Computed values

compound & symmetry & case & expt. & functional & remark & result \\
\hline
Cd3STe2 & Imm2 & - & - & AM05 & - & average volume per atom 31.3 Å³ per atom \\
CuCdAlS$_{3}$ & Cm, No. 8 & +1% biaxial strain in the (001) plane & - & MACE-MPA-0 (machine-learned potential) & - & min. optical phonon freq. at Γ (imag. as negative) 59.18 1/cm \\
Tl$_{2}$VF$_{6}$ & Fm$\bar{3}$m, No. 225 & - & - & SCAN+rVV10 & - & magnetic moment per atom 0.11 μB/atom \\
WNb$_{2}$Al & P4/mmm, No. 123 & - & - & PBEsol & - & θ$_{D}$ from the mean sound velocity 361.4 K \\
Al$_{2}$PSb & Pmc2$_{1}$, No. 26 & - & - & r2SCAN & - & min. optical phonon freq. at Γ (imag. as negative) 58.45 1/cm \\
Cu$_{2}$Al$_{2}$SeS$_{3}$ & C2, No. 5 & +1% uniaxial strain along [010] & - & HSE06 & without LO-TO splitting & highest-frequency Γ mode without LO–TO splitting 437 1/cm \\
LaCuAs & P$\bar{6}$m2, No. 187 & - & - & vdW-DF-C09 & - & density of states N(E) averaged over approximately E$_{F}$ ± 0.2 eV 0.876 states/eV per atom; average Fermi velocity 2.766 10⁵ m/s \\
gallium niobate & I$\bar{4}$m2, No. 119 & - & - & optB86b-vdW & - & heat of formation -2.37 eV/atom \\
hexagonal diamond Si & P63/mmc & +2% biaxial strain in the (11-20) plane & unstrained Si (4-layer polytype, P63/mmc): band gap 1.2 eV (optical transmission) & QSGW & - & calculated E$_{g}$ 0.92 eV \\
InAlN2 & P3m1 & - & Al0.5In0.5N (alloy, wurtzite, P63mc): optical gap 2.56 eV (film, sputtered on sapphire, degenerate n-type 10^20-10^21 cm-3, Burstein-Moss shifted) & DD-PBE0 & - & calculated E$_{g}$ 2.08 eV \\
Mg$_{2}$Zn$_{2}$S$_{3}$Se & P3m1, No. 156 & +2% uniaxial strain along [11-20] & - & PBEsol & - & elastic strain energy 1.672 meV per atom; tension-positive uniaxial stress 1.225 GPa \\
Ag$_{2}$CdGeSe$_{2}$Te$_{2}$ & C2, No. 5 & - & - & HSE06 & - & calculated minimum direct band gap 0.727 eV \\
BaSr2NiO4 & C2/c & at 2.5 GPa & - & r2SCAN & - & average volume per atom 16.0 Å³ per atom \\
Ba$_{2}$ScTaO$_{6}$ & P4/mmm, No. 123 & - & - & SOGGA & - & bulk elastic modulus 161 GPa \\
ScPd$_{6}$Sb & P4/mmm, No. 123 & - & - & r2SCAN & - & heat of formation -0.64 eV/atom \\
HfTiSi & P4/nmm, No. 129 & +0.8% uniaxial strain along [110] & - & HSE06 & - & density of states N(E) averaged over approximately E$_{F}$ ± 0.2 eV 0.605 states/eV per atom; elastic strain energy 0.614 meV per atom; tension-positive uniaxial stress 1.513 GPa \\
TaNbB$_{4}$ & Pmma, No. 51 & 2 + 2 superlattice & - & PBEsol & - & average volume per atom 9.1 Å³ per atom \\
NbPtS$_{3}$Se & P3m1, No. 156 & - & - & r2SCAN+rVV10 & - & density of states N(E) averaged over approximately E$_{F}$ ± 0.2 eV 0.382 states/eV per atom \\
ZrTi$_{3}$Ag$_{4}$In$_{4}$ & P$\bar{4}$3m, No. 215 & - & - & HSE06 & - & heat of formation 0.10 eV/atom \\
GaAlSb2 & Pmn21 & - & - & PBEsol & - & conduction-band effective mass 0.14 mₑ \\
Al$_{4}$PAs$_{2}$Sb & I$\bar{4}$2m, No. 121 & - & - & r2SCAN & - & unit cell dimension a 5.755 Å; cell parameter along the c axis 11.46 Å; crystal density 3.592 g/cc; ⟨d$_{NN}$⟩ 2.437 Å; minimum distance from P to its nearest neighbors 2.383 Å; longest P bond length in the first coordination shell 2.383 Å \\
MgAgAs-type ScAuSn & - & - & a = 6.419 Å (X-ray diffraction) & r2SCAN & - & unit cell dimension a 6.470 Å; crystal density 8.843 g/cc; ⟨d$_{NN}$⟩ 2.802 Å; minimum distance from Au to its nearest neighbors 2.802 Å; longest Au bond length in the first coordination shell 2.802 Å \\
Y2PdAg & P4/mmm & - & - & LDA & - & heat of formation -0.63 eV/atom \\
CaVO$_{3}$ & Cmcm, No. 63 & - & - & PET-OMat-S (machine-learned potential) & - & average volume per atom 17.4 Å³ per atom \\